First-principles data

ordered Mo0.5W0.5Co4Pt [Pmn2_1] (SL with (m, n) = (2, 2)) was studied in PET-OMat-S (machine-learned potential), where its G_VRH equals 89.67 GPa, its Young's modulus (Voigt–Reuss–Hill average) equals 228.8 GPa, its isotropic Poisson ratio (VRH) equals 0.276, its longitudinal sound velocity vl (polycrystalline) equals 4.716 km/s, its polycrystalline transverse sound velocity equals 2.623 km/s and its θD from elastic constants equals 378.6 K. Within PBEsol+DMFT, TiS [P63/mmc] is found to have a largest local d moment surviving at long times in the paramagnet of 0.203 μ_B, a maximum equal-time d-shell moment of 1.621 μ_B and a quasiparticle mass enhancement of 1.285. Within HSE06, cubic LaAlO3 [Pm-3m] is found to have a volume per atom of 10.8 A^3/atom. When it is measured, the volume is 11.11 Å³/atom (diffraction). CsCl-type MgLi was studied in HSE06, where its computed bandgap equals 0.00 eV. Within r2SCAN, TiNbAl2 [P4/mmm] (SL with (m, n) = (3, 3)) (remark: doubtful: the k-mesh, or the interpolation on it, may be too coarse) is found to have a density of states within about 0.4 eV of the Fermi energy of 0.587 states/eV per atom. Within SCAN, VWB2 [Imm2] is found to have a density of states within about 0.4 eV of the Fermi energy of 0.459 states/eV per atom. Within HSE06, NbPt3 [I4/mmm] is found to have a volume per atom of 15.5 A^3/atom. When NbPt3 (P21/m) is measured, the volume is 15.35 Å³/atom (diffraction). Ga2Se2Te [I41md] was studied in HSE06, where its formation energy equals -0.63 eV/atom. PdGa [Pm-3m] was studied in r2SCAN, where its density of states within about 0.4 eV of the Fermi energy equals 0.339 states/eV per atom, its G_VRH equals 29.13 GPa, its Young's modulus (Voigt–Reuss–Hill average) equals 82.19 GPa, its second-order elastic constant C11 equals 174.2 GPa, its second-order elastic constant C12 equals 143.4 GPa and its second-order elastic constant C44 equals 44.53 GPa. Within r2SCAN, Ta2WMn [P4/mmm] is found to have a formation energy of -0.06 eV/atom. Within HISS+SOC, Cd2ScN [R-3m] is found to have a computed bandgap of 0.00 eV. Within PET-OMat-S (machine-learned potential), ordered Ag2Si0.5Ge0.5STe2 [Cm] (SL with (m, n) = (1, 1)) is found to have a G_VRH of 9.69 GPa, a Young's modulus (Voigt–Reuss–Hill average) of 26.83 GPa, a max. Γ phonon freq. (computed cell) of 413.8 cm^-1, an isotropic Poisson ratio (VRH) of 0.385, a longitudinal sound velocity vl (polycrystalline) of 3.083 km/s and a polycrystalline transverse sound velocity of 1.335 km/s. Within MACE-MPA-0 (machine-learned potential), AgInSeTe [R3m] is found to have a volume per atom of 32.2 A^3/atom. Within Stillinger-Weber (force field), ZnHg2SSe2 [Cmc2_1] is found to have a volume per atom of 25.2 A^3/atom. Y2Co3RuSi2Ge2 [Pm] (SL with (m, n) = (2, 2)) was studied in r2SCAN, where its density of states within about 0.4 eV of the Fermi energy equals 0.493 states/eV per atom and its spin polarization near the Fermi level equals 11.19 %. PbTiS3 [Pm-3m] was studied in PBEsol+DMFT, where its largest local d moment surviving at long times in the paramagnet equals 0.032 μ_B, its maximum equal-time d-shell moment equals 1.463 μ_B and its quasiparticle mass enhancement equals 1.050. ordered In0.5Ga0.5P0.5As0.25Sb0.25 [C2] (SL with (m, n) = (3, 3)) was studied in r2SCAN, where its formation energy equals -0.33 eV/atom. AuIn2Sn2Sb [P2/m] (SL with (m, n) = (1, 1)) was studied in r²SCAN+D3(BJ)-ATM, where its volume per atom equals 27.3 A^3/atom. Pt6AlGa [Fm-3m] (1 + 1 superlattice) was studied in r²SCAN+rVV10 (remark: doubtful: it includes the strain energy of another functional's geometry), where its formation energy equals -0.59 eV/atom. Within GFN1-xTB (tight binding), Zr2MoWSe8 [Pm] (1 + 1 superlattice) (remark: doubtful: it relaxed to a cell whose proportions differ from the given one's by over 8%) is found to have a volume per atom of 21.4 A^3/atom. Within r2SCAN, Mo2NiPt [P2/m] (SL with (m, n) = (2, 2)) is found to have an average distance between Pt and its 12 nearest neighbours of 2.734 Å and an average distance between Ni and its 12 nearest neighbours of 2.686 Å. tungsten diboride (WB2) [R-3m] was studied in rSCAN, where its density of states within about 0.4 eV of the Fermi energy equals 0.268 states/eV per atom. ordered Al0.5In0.5B2 [Pmmm] (SL with (m, n) = (1, 1)) was studied in PBEsol, where its volume per atom equals 10.0 A^3/atom. HfTiWAl2Ga [Cm] (SL with (m, n) = (1, 1)) was studied in PBEsol+DMFT, where its largest local d moment surviving at long times in the paramagnet equals 0.228 μ_B, its maximum equal-time d-shell moment equals 1.600 μ_B and its quasiparticle mass enhancement equals 1.106.